{"formula": "CuSiSO₂", "sg": "Pmc2₁, No. 26", "case": "at 2 GPa", "xc": "rVV10", "remark": "without LO-TO splitting", "highest optical phonon frequency at Γ [cm⁻¹]": 908}
{"formula": "In₄PAsSb₂", "sg": "R3m, No. 160", "xc": "PET-OMat-S+D3(BJ) (machine-learned potential)", "remark": "without LO-TO splitting", "highest optical phonon frequency at Γ [cm⁻¹]": 289}
{"formula": "AuGaSe₂", "sg": "P4₂/m, No. 84", "xc": "r2SCAN", "remark": "without LO-TO splitting", "highest optical phonon frequency at Γ [cm⁻¹]": 284}
{"formula": "B20 PtAl", "sg": "P213", "case": "+0.8% biaxial strain in the (111) plane", "xc": "EAM (force field)", "remark": "without LO-TO splitting", "highest optical phonon frequency at Γ [cm⁻¹]": 309}
{"formula": "Au₂N₂C₂SO", "sg": "Pm, No. 6", "case": "(001)-plane biaxial strain: +2%", "xc": "PET-OMat-S+D3(BJ) (machine-learned potential)", "remark": "without LO-TO splitting", "highest optical phonon frequency at Γ [cm⁻¹]": 2229}
{"formula": "YSeI", "sg": "Pmmn, No. 59", "case": "(001)-plane biaxial strain: -1%", "xc": "r²SCAN+D3(BJ)", "remark": "without LO-TO splitting", "highest optical phonon frequency at Γ [cm⁻¹]": 214}
{"formula": "Cd₂Zn₃S₄Se", "sg": "Imm2, No. 44", "xc": "PET-OMat-S (machine-learned potential)", "remark": "without LO-TO splitting", "highest optical phonon frequency at Γ [cm⁻¹]": 303}
{"formula": "VNi₅", "sg": "Cmmm, No. 65", "xc": "PBEsol", "remark": "without LO-TO splitting", "highest optical phonon frequency at Γ [cm⁻¹]": 289}
{"formula": "Al₄P₂AsSb", "sg": "P-42m, No. 111", "xc": "LDA", "remark": "without LO-TO splitting", "highest optical phonon frequency at Γ [cm⁻¹]": 403}
{"formula": "ZnPtAs", "sg": "F-43m, No. 216", "xc": "r2SCAN", "remark": "without LO-TO splitting", "highest optical phonon frequency at Γ [cm⁻¹]": 158}
{"formula": "Rh₃CoGa₂", "sg": "P-3m1, No. 164", "xc": "PET-OMat-S (machine-learned potential)", "remark": "without LO-TO splitting", "highest optical phonon frequency at Γ [cm⁻¹]": 216}
{"formula": "RbLiHgF₆", "sg": "P312, No. 149", "xc": "HSE06", "remark": "without LO-TO splitting", "highest optical phonon frequency at Γ [cm⁻¹]": 466}
{"formula": "ordered Mg₀.₅Zn₀.₅Y", "sg": "P4/mmm, No. 123", "xc": "vdW-DF2", "remark": "without LO-TO splitting", "highest optical phonon frequency at Γ [cm⁻¹]": 208}
{"formula": "AuSn₂", "sg": "Pnnm, No. 58", "xc": "r2SCAN", "remark": "without LO-TO splitting", "highest optical phonon frequency at Γ [cm⁻¹]": 167}
{"formula": "Sr3Sc4O9", "sg": "R3", "xc": "rigid-ion Morse (force field)", "remark": "doubtful; without LO-TO splitting", "highest optical phonon frequency at Γ [cm⁻¹]": 811}
{"formula": "Pd₄AuSn", "sg": "C2/m, No. 12", "case": "uniaxially strained by -1.5% along [001]", "xc": "SevenNet-0 (machine-learned potential)", "remark": "without LO-TO splitting", "highest optical phonon frequency at Γ [cm⁻¹]": 156}
{"formula": "4H-Ag", "case": "(0001)-plane biaxial strain: +2%", "xc": "LDA", "remark": "without LO-TO splitting", "highest optical phonon frequency at Γ [cm⁻¹]": 193}
{"formula": "IrRh₂Pt", "sg": "I-4m2, No. 119", "xc": "SevenNet-0 (machine-learned potential)", "remark": "without LO-TO splitting", "highest optical phonon frequency at Γ [cm⁻¹]": 159}
{"formula": "HfSn₂O₆", "sg": "P-31m, No. 162", "case": "+2.4% [0001] uniaxial strain, lateral dimensions fixed", "xc": "PBEsol", "remark": "without LO-TO splitting", "highest optical phonon frequency at Γ [cm⁻¹]": 682}
{"formula": "PbSi₃CGe₃", "sg": "Amm2, No. 38", "case": "lattice fixed to that of SnSi₃CGe₃", "xc": "PBEsol", "remark": "without LO-TO splitting", "highest optical phonon frequency at Γ [cm⁻¹]": 660}
{"formula": "KAgC₂", "sg": "P4/mmm, No. 123", "case": "(110)-plane biaxial strain: -0.75%", "expt.": "unstrained KAgC2 (P4/mmm): highest zone-centre phonon = 1963 cm⁻¹ (Raman)", "xc": "PBEsol", "remark": "without LO-TO splitting", "highest optical phonon frequency at Γ [cm⁻¹]": 2002}
{"formula": "Pd₃CuNi₂In₆", "sg": "R-3, No. 148", "case": "lattice fixed to that of Pd₃CuAu₂In₆", "xc": "PBEsol", "remark": "without LO-TO splitting", "highest optical phonon frequency at Γ [cm⁻¹]": 183}
{"formula": "beta-Cr₂N", "xc": "PBEsol", "remark": "without LO-TO splitting", "highest optical phonon frequency at Γ [cm⁻¹]": 690}
{"formula": "ReCoGe", "sg": "P6₃/mmc, No. 194", "xc": "r2SCAN", "remark": "without LO-TO splitting", "highest optical phonon frequency at Γ [cm⁻¹]": 285}